Simulation summary

DFT (r2SCAN) gives ZnMnN2 in P1 an average volume per atom of 11 Å3/atom. DFT (r2SCAN) gives AlSiO3 in P-31m a bulk elastic modulus of 167 GPa. r²SCAN+rVV10 gives the (102) face of cesium tungstate (Cs₂WO₄) in #62 an E_surf of 0.3 J/m². r²SCAN+rVV10 gives Hg₂(S₂)(SO₄) in #11 an average volume per atom of 16 Å3/atom. DFT (r2SCAN) predicts that Th₂₆N₂₇ in #225 has an average volume per atom of 18 Å3/atom. DFT (r2SCAN) predicts that Mg₃ZnS₄ in #31 has a magnetization M of 0.0 μ_B/atom. DFT (r2SCAN) predicts that LaDyAl2O6 in R32 has a density of 7.13 g/cm³ and a formation energy with respect to competing phases of 34 meV atom⁻¹. r²SCAN+U+rVV10 gives PbMoSbO₄ in #84 a magnetization M of 0.0 μ_B/atom. DFT (r2SCAN) gives Ni₄Al₃Ge in #146 a magnetization M of 0.0 μ_B/atom. r²SCAN, with the LDA for the positron gives Pt₃In₅ in #12 (vacancy: Pt1) a perfect-crystal positron annihilation lifetime of 205 ps. r²SCAN+rVV10 predicts that Rb₂CuVS₄ in #70 has a calculated Eg of 1.1 eV. DFT (r2SCAN) gives Hf₅C₃Te in #189 an E_form of -0.9 eV/atom. DFT (r2SCAN) gives the neutral niobium vacancy in Nb₄O₅ in #137 (Nb-rich chemical potentials) a formation energy of 4.2 eV. r²SCAN+rVV10 gives BaBeSi₂S₆ in #140 an area-weighted mean surface energy from the Wulff construction of 0.39 J/m², a relative area of the most exposed facet family in the Wulff construction of 66 %, a flatness of the Wulff construction of 1, an elongation of the equilibrium crystal shape of 2.47, a sphericity Ψ of the equilibrium particle shape of 0.81 and a formation energy ΔEf for a 5 nm crystallite of -1.165 eV/atom. DFT (r2SCAN) gives tantalum tetratelluride (TaTe₄) in #130 a density of 7.56 g/cm³, a formation energy with respect to competing phases of -26 meV atom⁻¹, an E_coh of 3.70 eV/atom and a D(EF) of 0.15 per eV per atom. r²SCANh predicts that Zn₁₅SnS₁₆ in #156 has an average volume per atom of 20 Å3/atom. revTPSS gives La₂Ir in #166 an E_form of -0.4 eV/atom. r²SCAN+rVV10 gives AlZr₃Ge₂Te₃ in #25 an average volume per atom of 22 Å3/atom. hybrid DFT (HSE06) gives InS in R3m a calculated minimum direct band gap of 1.65 eV. As measured, InS (Pnnm) has a smallest direct gap of 2.44 eV (single crystal, 300 K, optical measurements). hybrid DFT (HSE06) predicts that TiTeO₅ in #14 has a calculated Eg of 3.6 eV. hybrid DFT (HSE06) gives InGeO₂N in #12 an E_form of -1.0 eV/atom. DFT (r2SCAN) predicts that Ni₄Pt₄Si₈H in #8 (without spin polarization) has an E_form of -0.5 eV/atom. r²SCAN+rVV10 predicts that gold (Au) in #166 has a density of 17.93 g/cm³, a formation energy with respect to competing phases of 75 meV atom⁻¹, an E_coh of 3.74 eV/atom and a D(EF) of 0.27 per eV per atom. In experiments on Au (Fm-3m), the cohesive energy is 3.78 eV per atom (0 K). In experiments on Au (native gold, Fm-3m), the density is 19.3 g/cm³. DFT (r2SCAN) gives La₁₇ScZn₁₈Si₁₈ in #189 a density of 5.63 g/cm³, a formation energy with respect to competing phases of 18 meV atom⁻¹, an E_coh of 4.06 eV/atom and a D(EF) of 0.55 per eV per atom.